At the PBEsol level, an indium atom occupying a cadmium lattice site in rhombohedral Mg3CdS4 (R3m) (1-in-4 doping, with -1.5% equibiaxial strain parallel to (111)) shows a cell parameter a of 7.929 angstrom, a unit cell dimension c of 10.09 angstrom, a mean dopant-site bond length (CN = 4) of 2.623 angstrom and a ΔV/V (per-atom volumes) of 0.952 %. According to PET-OMat-S (machine-learned potential), InGaAl2Sb2As2 (Pm) has a heat of formation of -0.22 eV/atom. At the MACE-MPA-0 (machine-learned potential) level, a neutral iron self-interstitial in orthorhombic KFe2S3 (Cmcm) (relative to the pure elements, supercell of 24 atoms) shows a defect formation enthalpy ΔH_f of 0.78 eV. At the PET-OMat-S (machine-learned potential) level, a neutral carbon antisite on the nitrogen site in rhombohedral Ti2CN (R-3m) (relative to the pure elements, supercell of 28 atoms) shows a defect formation enthalpy ΔH_f of 1.80 eV. According to MACE-MPA-0+D3(BJ) (machine-learned potential), a neutral vacant molybdenum site (next to 3 S and 3 Se) in orthorhombic Mo2S3Se (Pmn21) (relative to the pure elements, supercell of 24 atoms) has a defect formation enthalpy ΔH_f of 4.67 eV. At the PBE level, a manganese atom occupying a cadmium lattice site (site 5 of 6) in trigonal Cd3S2Se (P3m1) (on 1 of 18 sublattice sites) shows a substitutional energy of 0.40 eV. According to PBEsol, a bismuth atom occupying a germanium lattice site (site 1 of 2) in monoclinic Ge3TiO8 (C2/m) (Bi doping level: 11.1%) (remark: doubtful) has a calculated maximum bandgap in the neighbourhood of the Fermi energy of 0.582 eV. According to LDA, a zinc atom occupying a copper lattice site in cubic YPtCu4 (F-43m) (on 1 of 16 sublattice sites) has a near-Fermi-level density of states (DOS, window half-width ≈ 0.4 eV) of 0.482 states/eV per atom. According to PBE+D3(BJ), a neutral selenium antisite on the bromine site in orthorhombic antimony selenobromide (Pnma) (relative to the pure elements, supercell of 24 atoms) has a defect formation enthalpy ΔH_f of 1.82 eV. According to SCAN, an arsenic atom occupying a selenium lattice site (site 4 of 5) in trigonal HfSSe (P3m1) (As doping level: 6.67%) has a calculated occupied-unoccupied gap of 0.000 eV. According to PBEsol, Na2CdS2 (Ibam) has a hole effective mass (harmonic mean over directions) of 0.624 m_e and an ω_max(Γ) of the simulation cell of 289.2 1/cm. At the PBEsol level, monoclinic Sn3Ge3N8 (Pm) shows a cell parameter a of 8.273 angstrom, a b of 3.243 angstrom and a unit cell dimension c of 8.451 angstrom. At the r²SCAN level, the (100) surface of LaCuOSe (P4/nmm) (4.0 Å film) shows an electron affinity of 2.63 eV. Experimentally, LiCoF4 (P21/c) has an ordered moment of 3.62 μB (for Co, 2 K, neutron powder diffraction). According to PBE, monoclinic LiCoF4 (P21/c) (remark: not the ground state) has a max. atomic spin moment m_s of 2.941 μ_B. According to PBE, a tantalum atom occupying a titanium lattice site in trigonal TiNb3Mo2C3 (P3m1) (on 1 of 4 sublattice sites) has a near-Fermi-level density of states (DOS, window half-width ≈ 0.4 eV) of 0.502 states/eV per atom. According to GFN1-xTB (tight binding), cubic In3GaN4 (P-43m) has a mean atomic volume of 16.1 Å^3/atom. At the PET-MAD-S 1.6 (machine-learned potential) level, Na2HCl (R-3m) shows a mean atomic volume of 18.5 Å^3/atom. At the PET-OMat-S (machine-learned potential) level, the (001) surface of orthorhombic PtSi (Pnma) (14.8 Å film) shows a surface energy γ of 1.39 J m-2. At the r²SCAN level, rhombohedral In2Al2P3As (R3m) shows a cell parameter a of 4.057 angstrom and a unit cell dimension c of 39.75 angstrom. According to PBE, the (100) facet of tetragonal YInN2 (P4/nmm) (thickness t = 6.9 Å) has a calculated smallest valence-to-conduction band gap at the same k-point of 0.243 eV. According to PBE0@PBE, a thin film exposing the (110) face of aluminum arsenide (thickness ~8 Å, Sb replacing the outermost As atoms) has a calculated smallest valence-to-conduction band gap at the same k-point of 2.145 eV. According to HSE06, Ge substituting for P in TiPBr (P3m1) (1 in 9) (remark: doubtful: the k-mesh, or the interpolation on it, may be too coarse) has a calculated maximum bandgap in the neighbourhood of the Fermi energy of 0.680 eV and a calculated occupied-unoccupied gap of 0.234 eV. According to PBE+D3(BJ), SbVS4 (P2/m) (remark: doubtful) has a mean atomic volume of 19.7 Å^3/atom. At the r2SCAN+D3(BJ) level, a 2D sheet of monoclinic NbWS4 (Cm) (1 layer thick) shows a calculated band gap of 0.00 eV. At the r²SCAN level, the (001) facet of orthorhombic CaBi2 (Cmcm) (thickness t = 11.3 Å) shows a near-Fermi-level density of states (DOS, window half-width ≈ 0.2 eV) of 0.640 states/eV per atom. At the PBEsol level, a neutral cadmium self-interstitial in cubic PdCd3 (Pm-3m) (32-atom simulation cell) shows a max. displacement of host atoms of 0.542 angstrom. According to PBE, a 2D sheet of indium monotelluride has an ionization energy of 5.06 eV. According to LDA, a neutral chlorine self-interstitial in cubic Ca3AsCl3 (Pm-3m) (28-atom simulation cell) has a calculated maximum bandgap in the neighbourhood of the Fermi energy of 1.890 eV and a calculated occupied-unoccupied gap of 0.000 eV. At the PBEsol level, rhombohedral LiCaMg3B3N6 (R-3m) shows a heat of formation of -0.93 eV/atom. At the MACE-MPA-0 (machine-learned potential) level, tetragonal Mg8SnSi2Ge (I4/mmm) shows a mean atomic volume of 22.6 Å^3/atom. According to PBEsol, the (100) surface of TaNbAsP (Imm2) (10.1 Å film) has a near-Fermi-level density of states (DOS, window half-width ≈ 0.2 eV) of 0.497 states/eV per atom. According to PBEsol, the (11-20) facet of rhombohedral HgPbSTe (R3m) (thickness t = 4.8 Å) has an average nearest-neighbor distance of 2.645 angstrom, a vertical distance between the film's topmost and bottommost nuclei of 3.140 angstrom and a minimum atomic pair distance r_min of 2.572 angstrom.